Calculated properties

compound & symmetry & system & functional & remark & clamped-ion dielectric permittivity ε(∞) & experiment \\
\hline
hexagonal ILiO$_{3}$ & - & - & GGA-PBE & - & 3.60 & electronic permittivity 3.06 (along c, measured optical dielectric tensor) \\
O$_{6}$Ta$_{2}$Zn & P4$_{2}$/mnm & - & r²SCAN & - & 5.10 & - \\
ilmenite CoO$_{3}$Ti & - & - & PBE0 & - & 5.08 & electronic permittivity 5.18 (ilmenite, single crystal, in the basal plane, 300 K, far-infrared reflectivity fit) \\
GdAlO3 perovskite & Pnma & - & GGA-PBE & - & 4.51 & - \\
rutile SnO2 & P42/mnm & - & B3LYP & - & 4.02 & electronic permittivity 3.9 (rutile) \\
alpha-BiNbO$_{4}$ & - & cell and ions relaxed in r2SCAN+rVV10 & r²SCAN & - & 5.64 & - \\
hedenbergite (CaFeO$_{6}$Si$_{2}$) & - & - & HSEsol & - & 3.06 & - \\
zinc-blende BeTe & - & - & r²SCAN & - & 6.88 & electronic permittivity 6.9 \\
BaCoF$_{4}$ & Cmc2$_{1}$ & - & GGA-PBEsol & - & 3.27 & - \\
Ca$_{2}$MgO$_{7}$Si$_{2}$ & P$\bar{4}$2$_{1}$m & - & RPBE & - & 2.84 & - \\
orthorhombic GeS & Pnma & - & B3LYP & - & 5.97 & electronic permittivity 14.8 (along c) \\
MgTe2O5 & Pbcn & - & GGA-PBE & - & 4.46 & - \\
CaO$_{4}$W & I4$_{1}$/a & - & BLYP & - & 3.63 & electronic permittivity 3.65 (scheelite, in the basal plane) \\
fluorite CaF$_{2}$ & - & crystal structure from r2SCAN with D4 dispersion & r²SCAN & - & 2.20 & electronic permittivity 2.047 (fluorite, 80 K) \\
Ga$_{2}$S$_{4}$Sr & Fddd & - & r²SCAN & - & 4.83 & - \\
K$_{2}$Mo$_{2}$O$_{7}$ & P$\bar{1}$ & - & LDA & - & 3.65 & - \\
calciotantite (CaO$_{11}$Ta$_{4}$) & - & - & HSE & - & 4.37 & - \\
scheelite-type O$_{4}$SrW & - & - & r2SCAN+D3 & - & 3.37 & - \\
livingstonite (HgS$_{8}$Sb$_{4}$) & - & - & GGA-PBE & - & 10.4 & electronic permittivity 7 (livingstonite, 295 K) \\
ceria (CeO2) & Fm-3m & on the r2SCAN structure & r2SCAN with spin-orbit coupling, by independent particles and with the shift to HSE06's gap & - & 5.72 & electronic permittivity 5.31 (fluorite) \\
α-Al$_{2}$O$_{3}$ & R$\bar{3}$c & at the r2SCAN geometry & r2SCAN with independent particles and r2SCAN's gap & - & 3.04 & electronic permittivity 3.1 (single crystal, 300 K) \\
tremolite Ca$_{2}$H$_{2}$Mg$_{5}$O$_{24}$Si$_{8}$ & - & - & HSE & - & 2.56 & - \\
rutile F$_{2}$Zn & - & - & r²SCAN & - & 2.39 & - \\
rock-salt FLi & - & - & PBE0 & - & 1.96 & electronic permittivity 1.92 \\
cubic CdIn$_{2}$S$_{4}$ & - & - & HSEsol & - & 6.17 & electronic permittivity 6.5 \\
orthorhombic gadolinium orthoferrite & #62 & - & revPBE & - & 10.3 & - \\
B2 BrCs & - & - & revPBE & - & 2.71 & electronic permittivity 2.78 (CsCl structure, 290 K) \\
rock-salt BaO & Fm-3m & - & PBE+D3 & - & 4.19 & electronic permittivity 4 (298 K) \\
Ba3NiSb2O9 & P63mc & on the r2SCAN+rVV10 structure & PBEsol+U & on the structure from r²SCAN+rVV10 & 4.77 & - \\
B$_{3}$Ca$_{4}$GdO$_{10}$ & Cm & - & HSEsol & - & 2.95 & - \\
ClNaO$_{3}$ & P2$_{1}$3 & - & PBE+D3 & - & 2.40 & electronic permittivity 2.26 (square of refractive index, labelled sodium D line) \\
BiSbSe$_{2}$Te & R3m & - & revPBE & it relaxed far from the starting structure & 13.0 & BiSbSe2Te (alloy, R-3m): electronic permittivity 35 (in the basal plane, infrared reflectance and interference fringes) \\